Simulation summary

compound; symmetry; system; method; remark; result; experiment
Pt2Mo-type VNi2; Immm; -2% uniaxial strain along [010]; PBEsol; -; "a-axis lattice constant 2.519 Å; unit cell dimension b 3.452 Å; unit cell dimension c 7.557 Å; mass per unit volume 8.509 g/cm3; mean nearest-neighbour distance 2.478 Å; shortest Ni–neighbor distance in the first coordination shell 2.476 Å"; VNi2 (Immm): a = 2.559, b = 3.549, c = 7.641 Å (diffraction, on the paper's own axes)
TiAlPbLaO6; No. 216; -; PBEsol; -; "a-axis lattice constant 7.692 Å; mass per unit volume 7.545 g/cm3; mean nearest-neighbour distance 2.068 Å; shortest Ti–neighbor distance in the first coordination shell 1.946 Å; longest Ti–neighbour distance in the first coordination sphere 1.946 Å"; -
Fe2AsI; -; ultrathin sheet; PBE; -; "a-axis lattice constant 3.647 Å; mean nearest-neighbour distance 2.513 Å; out-of-plane distance between the outermost atoms 3.674 Å; shortest I–neighbor distance in the first coordination shell 2.755 Å; longest I–neighbour distance in the first coordination sphere 2.755 Å"; -
hafnium tungsten nitride (HfWN2); No. 187; -1.2% (0001) biaxial strain; PBE; -; "a-axis lattice constant 2.930 Å; unit cell dimension c 5.812 Å; mass per unit volume 15.00 g/cm3; mean nearest-neighbour distance 2.186 Å; shortest W–neighbor distance in the first coordination shell 2.140 Å; longest W–neighbour distance in the first coordination sphere 2.140 Å"; -
Sb2Se2Te; R-3m; -2% biaxial strain in the (0001) plane; PBE+D3(BJ); -; "a-axis lattice constant 4.027 Å; unit cell dimension c 29.21 Å; mass per unit volume 6.426 g/cm3; mean nearest-neighbour distance 2.862 Å; shortest Sb–neighbor distance in the first coordination shell 2.798 Å; longest Sb–neighbour distance in the first coordination sphere 3.118 Å"; unstrained Sb2Se2Te (tetradymite type, R-3m): a = 4.105 Å
cobalt copper indium antimonide (CoCuInSb); No. 31; -1.2% (001) biaxial strain; PBE; -; "a-axis lattice constant 3.940 Å; unit cell dimension b 5.040 Å; unit cell dimension c 7.207 Å; mass per unit volume 8.332 g/cm3; mean nearest-neighbour distance 2.535 Å; shortest Sb–neighbor distance in the first coordination shell 2.564 Å"; -
NiAl2 intermetallic; No. 164; -; PBEsol; -; "a-axis lattice constant 2.782 Å; unit cell dimension c 6.054 Å; mass per unit volume 4.612 g/cm3; mean nearest-neighbour distance 2.453 Å"; -
Ag2PdSn intermetallic; No. 6; uniaxial [001] strain of -2%; PBEsol; -; "a-axis lattice constant 5.176 Å; unit cell dimension b 4.667 Å; unit cell dimension c 5.665 Å; mass per unit volume 10.70 g/cm3; mean nearest-neighbour distance 2.805 Å; shortest Sn–neighbor distance in the first coordination shell 2.770 Å"; -
L12 Fe3Ni; Pm-3m; -3.6% biaxial strain in the (111) plane; PBEsol; -; "a-axis lattice constant 3.416 Å; mass per unit volume 9.441 g/cm3; mean nearest-neighbour distance 2.374 Å; shortest Fe–neighbor distance in the first coordination shell 2.374 Å; longest Fe–neighbour distance in the first coordination sphere 2.456 Å; strain along the (111) plane normal 1.304 %"; -
rutile GeO2; P42/mnm; +1.6% biaxial strain in the (001) plane; PBE; -; "a-axis lattice constant 4.558 Å; unit cell dimension c 2.882 Å; mass per unit volume 5.804 g/cm3; mean nearest-neighbour distance 1.897 Å; shortest O–neighbor distance in the first coordination shell 1.897 Å; longest O–neighbour distance in the first coordination sphere 1.989 Å"; "unstrained GeO2 (rutile, P42/mnm): a = 4.39, c = 2.86 Å; unstrained GeO2 (α, tetragonal, P42/mnm): density = 6.239 g/cm³ (293 K)"
PdNi3 intermetallic; No. 65; -3.6% (100) biaxial strain; PBEsol; -; "a-axis lattice constant 5.265 Å; unit cell dimension b 6.843 Å; unit cell dimension c 2.480 Å; mass per unit volume 10.50 g/cm3; mean nearest-neighbour distance 2.480 Å; shortest Pd–neighbor distance in the first coordination shell 2.480 Å"; -
10H-zinc sulphide; -; uniaxial [11-20] strain of -1.5%; r2SCAN; -; "a-axis lattice constant 3.812 Å; unit cell dimension c 31.19 Å; mass per unit volume 4.165 g/cm3; mean nearest-neighbour distance 2.325 Å; shortest S–neighbor distance in the first coordination shell 2.323 Å; longest S–neighbour distance in the first coordination sphere 2.335 Å"; "unstrained ZnS (phase not stated): density = 4.1 g/cm³ (Ag-activated, small amount); unstrained ZnS (wurtzite 10H, P63mc): a = 3.824, c = 31.2 Å"
yttrium niobium oxide (Y3NbO7); No. 65; at a pressure of 5 GPa; r2SCAN; -; "a-axis lattice constant 7.258 Å; unit cell dimension b 10.41 Å; unit cell dimension c 3.796 Å; mass per unit volume 5.459 g/cm3; mean nearest-neighbour distance 2.074 Å; shortest Nb–neighbor distance in the first coordination shell 1.898 Å"; -
3R-niobium diselenide; -; -; PBE+D3(BJ); -; "a-axis lattice constant 3.422 Å; unit cell dimension c 18.62 Å; mass per unit volume 6.618 g/cm3; mean nearest-neighbour distance 2.593 Å"; "a = 3.45, c = 18.88 Å (3R, phase reported at Nb excess x about 0.11); NbSe2 (hexagonal, P63/mmc): density = 6.3 g/cm³ (298 K)"
AlW3Mo4 intermetallic; No. 3; -; r2SCAN; -; "a-axis lattice constant 2.732 Å; unit cell dimension b 8.901 Å; unit cell dimension c 5.239 Å; mass per unit volume 12.76 g/cm3; mean nearest-neighbour distance 2.701 Å; β (conventional cell) 100.6 degrees"; -
rhenium ruthenium platinum silicide (Re2RuPtSi2); No. 31; -0.8% (010) biaxial strain; PBEsol; -; "a-axis lattice constant 3.910 Å; unit cell dimension b 5.916 Å; unit cell dimension c 7.033 Å; mass per unit volume 14.80 g/cm3; mean nearest-neighbour distance 2.345 Å; shortest Re–neighbor distance in the first coordination shell 2.402 Å"; -
bismuth chromium nickel oxide (BiCrNi2O6); No. 40; -; PBE+U; -; "a-axis lattice constant 5.499 Å; unit cell dimension b 12.13 Å; unit cell dimension c 7.890 Å"; -
thortveitite-type magnesium pyroarsenate; No. 12; uniaxial [100] strain of +1.6%; PBEsol; -; "a-axis lattice constant 6.577 Å; unit cell dimension b 8.571 Å; unit cell dimension c 4.788 Å; mass per unit volume 3.919 g/cm3; mean nearest-neighbour distance 1.766 Å; shortest Mg–neighbor distance in the first coordination shell 2.053 Å"; "Mg2As2O7 (C2/m): a = 6.567, b = 8.524, c = 4.739 Å (X-ray diffraction, on the paper's own axes); unstrained Mg2As2O7 (thortveitite type, C2/m): density = 3.982 g/cm³ (directly measured density)"
hafnium zirconium nitride (Hf3ZrN4); No. 139; -1.2% (110) biaxial strain; PBE; -; "a-axis lattice constant 4.549 Å; unit cell dimension c 8.997 Å; mass per unit volume 12.18 g/cm3; mean nearest-neighbour distance 2.241 Å; shortest N–neighbor distance in the first coordination shell 2.219 Å; longest N–neighbour distance in the first coordination sphere 2.280 Å"; -
strontium molybdenum vanadium oxide (Sr2MoVO6); No. 123; -; LDA; -; "a-axis lattice constant 3.858 Å; unit cell dimension c 7.685 Å; mass per unit volume 6.071 g/cm3; mean nearest-neighbour distance 2.057 Å"; -
platinum cobalt nickel silicide (PtCoNiSi6); No. 107; at a pressure of 6 GPa; PBEsol; -; "a-axis lattice constant 3.767 Å; unit cell dimension c 16.81 Å; mass per unit volume 6.699 g/cm3; mean nearest-neighbour distance 2.306 Å; mean bond length between the Pt site and its 8 nearest neighbours 2.456 Å"; -
BaSrTi2O6; P4/mmm; -; PBEsol; -; "a-axis lattice constant 3.935 Å; unit cell dimension c 7.866 Å; mass per unit volume 5.682 g/cm3; mean nearest-neighbour distance 2.119 Å"; -
tantalum aluminum carbide (Ta3Al3C5); No. 194; -; PBEsol; -; "a-axis lattice constant 3.242 Å; unit cell dimension c 26.66 Å; mass per unit volume 9.360 g/cm3; mean nearest-neighbour distance 2.081 Å; shortest Al–neighbor distance in the first coordination shell 1.872 Å; longest Al–neighbour distance in the first coordination sphere 2.037 Å"; -
Tl2SbBi; No. 123; uniaxial [001] strain of +1%; PBEsol; -; "a-axis lattice constant 4.721 Å; unit cell dimension c 5.231 Å; mass per unit volume 10.53 g/cm3; mean nearest-neighbour distance 3.339 Å; shortest Tl–neighbor distance in the first coordination shell 3.339 Å; longest Tl–neighbour distance in the first coordination sphere 3.523 Å"; -
Mo4S4Se3Te; No. 156; +0.75% (0001) biaxial strain; PBE+D3(BJ); -; "a-axis lattice constant 3.261 Å; unit cell dimension c 24.93 Å; mass per unit volume 6.341 g/cm3; mean nearest-neighbour distance 2.467 Å; shortest S–neighbor distance in the first coordination shell 2.405 Å; longest S–neighbour distance in the first coordination sphere 2.417 Å"; -
Ba2Bi intermetallic; No. 139; -; PBE; -; "a-axis lattice constant 5.372 Å; unit cell dimension c 19.31 Å; mass per unit volume 5.763 g/cm3; mean nearest-neighbour distance 3.643 Å; shortest Ba–neighbor distance in the first coordination shell 3.598 Å; longest Ba–neighbour distance in the first coordination sphere 4.673 Å"; -
Al2Ga2Sb3P; No. 156; -3% (0001) biaxial strain; PBEsol; -; "a-axis lattice constant 4.080 Å; unit cell dimension c 14.08 Å; mass per unit volume 4.825 g/cm3; mean nearest-neighbour distance 2.505 Å; shortest Al–neighbor distance in the first coordination shell 2.450 Å; longest Al–neighbour distance in the first coordination sphere 2.672 Å"; -
beta-silicon nitride; -; -0.8% (11-20) biaxial strain; PBEsol; -; "a-axis lattice constant 7.591 Å; unit cell dimension c 2.887 Å; mass per unit volume 3.212 g/cm3; mean nearest-neighbour distance 1.730 Å; shortest N–neighbor distance in the first coordination shell 1.728 Å; longest N–neighbour distance in the first coordination sphere 1.739 Å"; unstrained Si3N4 (β, P63/m): a = 7.586, c = 2.902 Å, density = 3.17 g/cm³
lanthanum yttrium aluminum oxide (LaYAl2O6); No. 155; -1.2% (0001) biaxial strain; PBE; -; "a-axis lattice constant 5.298 Å; unit cell dimension c 13.08 Å; mass per unit volume 5.920 g/cm3; mean nearest-neighbour distance 1.989 Å; shortest Y–neighbor distance in the first coordination shell 2.276 Å; longest Y–neighbour distance in the first coordination sphere 2.276 Å"; -
SrCaCd4Bi4 intermetallic; No. 10; -3% (001) biaxial strain; PBEsol; -; "a-axis lattice constant 7.486 Å; unit cell dimension b 4.661 Å; unit cell dimension c 8.494 Å; mass per unit volume 7.918 g/cm3; mean nearest-neighbour distance 3.000 Å; shortest Bi–neighbor distance in the first coordination shell 2.919 Å"; -
Cu2SSe; P-6m2; at 3 GPa; PBE; -; "a-axis lattice constant 3.892 Å; unit cell dimension c 16.80 Å; mass per unit volume 5.385 g/cm3; mean nearest-neighbour distance 2.286 Å; shortest Cu–neighbor distance in the first coordination shell 2.247 Å; longest Cu–neighbour distance in the first coordination sphere 2.449 Å"; -
trigonal selenium; No. 154; -; r²SCAN+D3(BJ); doubtful; a-axis lattice constant 4.316 Å; a = 4.36, c = 4.96 Å (γ)